Computed values

1. wurtzite SiGe (space group P6₃mc), (101̄0) slab, H-passivated thin film, t = 13.5 Å: DFT (r2SCAN) E_vac − E_CBM 3.52 eV
2. orthorhombic tin monoselenide (space group Pnma), 2D sheet, 2L: r2SCAN+rVV10 E_vac − E_CBM 3.51 eV [observed: SnSe (orthorhombic (GeS-type, Pnma)): electron affinity 4.03 eV ((100) face, photoemission plus optical absorption)]